DFT results

We ran DFT (PBEsol) on Sc$_2$V$_2$GeSi [No. 99] and found that its density of states within about 0.2 eV of the Fermi energy is 0.999 states/eV per atom, its spin polarization P close to the Fermi level is 0.93 % and its largest local magnetic moment (spin contribution) is 0.121 Bohr magnetons. We ran DFT (PBE) on BaSr$_2$P$_2$O$_8$ [No. 166] (+3% (0001) biaxial strain) and found that its mean atomic volume is 14 Å^3/atom. When Al4AsSb3 [R3m] (+3% biaxial strain in the (0001) plane, other dimensions held) is calculated with DFT (PBE) (remark: doubtful: the gap is so narrow that the bands may be inverted), the harmonic average of the effective mass of holes over crystal directions is 0.419 m_e. We ran DFT (PBEsol) on MgCu$_2$ Laves phase (5 GPa) and found that its unit cell dimension a is 6.842 Å, its mass density is 6.278 g/cm³, its average nearest-neighbour interatomic distance is 2.558 Å, its shortest Cu–neighbor distance in the first coordination shell is 2.419 Å, its maximum first-shell Cu–neighbour separation r$_{max}$ is 2.419 Å and its change in cell volume is -4.227 %. In experiments on MgCu2 (Fd-3m) at ambient pressure, the density is 5.76 g/cm³ (single crystal, 298 K). In experiments on MgCu2 (cubic Laves, MgCu2 type, Fd-3m) at ambient pressure, a = 7.05 Å. When moschelite (mercury(I) iodide) is calculated with PET-OMAD-S+D3(BJ) (machine-learned potential), the mean atomic volume is 31 Å^3/atom. As measured, it has a volume of 34.92 Å³/atom (150 K, diffraction). We ran DFT-LDA on GaInAsSb [No. 160] and found that its G$_{VRH}$ is 30.86 GPa, its Young's modulus E in the Hill approximation is 78.52 GPa, its C$_{11}$ is 104.6 GPa, its C$_{12}$ is 37.17 GPa, its C$_{13}$ is 30.20 GPa and its C$_{33}$ is 112.7 GPa. We ran DFT (PBEsol) on KScSn$_2$O$_6$ [No. 38] and found that its E$_f$ is -2.0 eV atom⁻¹. We ran DFT (PBE) on NbVO$_5$ [No. 8] (4 GPa) and found that its harmonic average of the effective mass of holes over crystal directions is 2.096 m_e. When Ce$_2$RuAlO$_6$ [No. 123] is calculated with DFT (PBEsol), the E$_f$ is -2.6 eV atom⁻¹. We ran DFT (PBE) on NaMgSb [P4/nmm] (-3.6% biaxial strain in the (001) plane) (remark: doubtful) and found that its static dielectric constant κ is 16. When Cd$_3$CSe [No. 47] is calculated with DFT-LDA, the mean atomic volume is 20 Å^3/atom. We ran HSE06 hybrid DFT on CsCu2I3 [Cmcm] and found that its calculated band gap E$_g$ is 3.6 eV. We ran DFT-LDA on In$_4$TeSe$_2$S [No. 156] (ordered P3m1 structure with 12% unlike-atom pairs) (remark: doubtful: it includes the strain energy of another functional's geometry) and found that its E$_{rel}$ (reference: P3m1 ordering, 0% unlike pairs) is -0.398 meV per atom. We ran MACE-MPA-0 (machine-learned potential) on K$_2$TaNbO$_6$ [No. 123] and found that its mean atomic volume is 13 Å^3/atom. We ran DFT (PBEsol) on alpha-quartz-type beryllium fluoride (-0.75% (0001) biaxial strain) (remark: without LO-TO splitting) and found that its top zone-centre optical mode is 863 1/cm. We ran DFT (PBEsol) on SiSe2 [P3121] (-1% biaxial strain in the (0001) plane) and found that its E$_{strained}$ − E$_{unstrained}$ is 1.320 meV per atom and its ⟨σ$_∥$⟩ (tension positive) is -0.663 GPa. When HfO2 [Pca21] (+2.4% biaxial strain in the (010) plane) is calculated with PET-OMat-S (machine-learned potential), the mean atomic volume is 12 Å^3/atom. In the lab, unstrained HfO2 (P21/c) shows a volume of 11.53 Å³/atom (diffraction). When cinnabar mercuric telluride (-1% (0001) biaxial strain) is calculated with PET-OMat-S+D3(BJ) (machine-learned potential), the E$_{strained}$ − E$_{unstrained}$ is 0.873 meV per atom and the ⟨σ$_∥$⟩ (tension positive) is -0.466 GPa. We ran r2SCAN meta-GGA on MgZnSn$_2$O$_6$ [No. 8] and found that its calculated band gap E$_g$ is 2.1 eV. We ran HSE06@PBE on gahnite (zinc aluminate) and found that its calculated smallest direct gap is 5.685 eV. When ordered SnS$_{0.25}$Se$_{1.75}$ [No. 5] (at the lattice parameters of Ge$_4$SSe$_7$) is calculated with TPSS, the harmonic average of the effective mass of holes over crystal directions is 0.365 m_e. When ZnSiN2 [P3m1] is calculated with revPBE (remark: without LO-TO splitting), the top zone-centre optical mode is 986 1/cm. When Mn$_2$PtGa [No. 47] is calculated with DFT (PBEsol), the unit cell dimension a is 2.748 Å, the b lattice parameter is 3.755 Å, the c lattice constant is 5.250 Å, the mass density is 11.49 g/cm³ and the average nearest-neighbour interatomic distance is 2.620 Å. We ran EAM (force field) on PtFeNi$_6$ [No. 225] (-0.75% (001) biaxial strain) and found that its E$_{strained}$ − E$_{unstrained}$ is 0.716 meV per atom and its ⟨σ$_∥$⟩ (tension positive) is -1.414 GPa.